Simulation summary

LDA (VWN) gives Mo₅V₃ (space group Im3̄m, no. 229) an electronic density of states near the Fermi level (within about 0.2 eV) of 0.552 states/eV per atom.
r2SCAN+D3(BJ)-ATM gives BiTeF (space group P6₃mc, no. 186) a frequency of the lowest Γ-point optical mode (negative values denote imaginary frequencies) of 10.82 cm-1, an average high-frequency dielectric constant of 8.389 and an isotropically averaged refractive index n(λ → ∞) of 2.896.
GFN1-xTB (tight binding) predicts that Ge3Si7 (space group Imm2) (remark: without LO-TO splitting) has a maximum zone-center phonon frequency (no LO-TO splitting) of 440 cm-1. In experiments on Ge3Si7 (alloy, Fd-3m), the highest zone-centre phonon is 499 cm⁻¹ (film, Raman).
TPSS predicts that TlHBr₂ (space group I4/mcm, no. 140) has a cell volume per atom of 29 Å³ per atom.
LDA gives Sr₂BaO₃ (space group Immm, no. 71) an isotropic shear modulus μ (Hill approximation) of 52.70 GPa, an E_VRH of 133.7 GPa, a polycrystalline Poisson's ratio ν (Hill average) of 0.268, a polycrystalline longitudinal elastic wave velocity vl of 5.402 km s⁻¹ and a polycrystalline shear wave velocity of 3.041 km s⁻¹.
PBEsol+D3 gives Cd₂MgBeTe₃Se (space group Cm, no. 8) (remark: doubtful: it includes the strain energy of another functional's geometry) an enthalpy of mixing ΔH_mix from the P4̄2m end members BeMgCd₂Te₄ and BeMgCd₂Se₄ of 14.36 meV/atom.
r2SCAN predicts that MgZnC4N4S4 (space group I-4) (remark: without LO-TO splitting) has a maximum zone-center phonon frequency (no LO-TO splitting) of 2215 cm-1.
r2SCAN+rVV10 predicts that SnFeF₆ (space group R3̄, no. 148) has a total magnetic moment per atom of 0.5 μB per atom.
rVV10 predicts that HfZrGeS₆ (space group P3m1, no. 156) (lattice parameters set to ZrTiGeS₆ values) (remark: without LO-TO splitting) has a maximum zone-center phonon frequency (no LO-TO splitting) of 367 cm-1.
SCAN predicts that AlZnY₂ (space group Fm3̄m, no. 225) (remark: doubtful: it includes the strain energy of another functional's geometry) has a ΔHf of -0.5 eV atom⁻¹.
LDA predicts that LaScO3 (space group P21/m) has a cell volume per atom of 15 Å³ per atom. In the lab, LaScO3 (Pnma) shows a volume of 13.31 Å³/atom (diffraction).
optB88-vdW predicts that AlGaIn₃P₅ (space group Imm2, no. 44) (remark: doubtful: it includes the strain energy of another functional's geometry) has a ΔHf of -0.3 eV atom⁻¹.
PBEsol gives W₃V₅ (space group Cmmm, no. 65) (lattice parameters set to Ta₅W₃ values) an electronic density of states near the Fermi level (within about 0.2 eV) of 1.405 states/eV per atom.
r2SCAN gives Fr₆O₂IBr (space group P6̄m2, no. 187) a cell volume per atom of 42 Å³ per atom.
HSE06+D3 gives SnHfSSe₃ (space group P3m1, no. 156) (remark: doubtful: two programs disagree under rev-vdW-DF2) a theoretical band gap of 1.0 eV.
LDA gives SnIn₂CdAs₄ (space group I4̄2m, no. 121) a cell volume per atom of 27 Å³ per atom.
HSE06 gives CdNa₂GeSeS₃ (space group Cm, no. 8) (remark: doubtful: it includes the strain energy of another functional's geometry) an enthalpy of mixing ΔH_mix from the I4̄2m end members Na₂CdGeSe₄ and Na₂CdGeS₄ of 3.076 meV/atom.
WC predicts that OsSrRb₂O₆ (space group Fm3̄m, no. 225) (remark: doubtful: it includes the strain energy of another functional's geometry) has a ΔHf of -1.8 eV atom⁻¹.
HSE12s predicts that Zn₂PdNiAs₂ (space group P4̄m2, no. 115) (uniaxial strain ∥ [100]: +0.75%) has a cell volume per atom of 16 Å³ per atom.
r2SCAN gives Al₃AsSb₂ (space group I4̄m2, no. 119) (uniaxial strain ∥ [001]: -3%) (remark: without LO-TO splitting) a maximum zone-center phonon frequency (no LO-TO splitting) of 357 cm-1.
PET-OMat-S (machine-learned potential) gives NiRu₅ (space group P6̄m2, no. 187) (under 20 GPa) (remark: without LO-TO splitting) a maximum zone-center phonon frequency (no LO-TO splitting) of 308 cm-1.
r2SCAN predicts that Cs₂TeF₄Cl₂ (space group I4/mmm, no. 139) has a directional harmonic mean hole mass ⟨1/mh*⟩⁻¹ of 2.766 mₑ.
PBEsol gives CsLiCu2Br4 (space group I222) a cell volume per atom of 31 Å³ per atom.
SevenNet-0 (machine-learned potential) predicts that Hf2MoSi6 (space group C222) has a ΔHf of -0.5 eV atom⁻¹.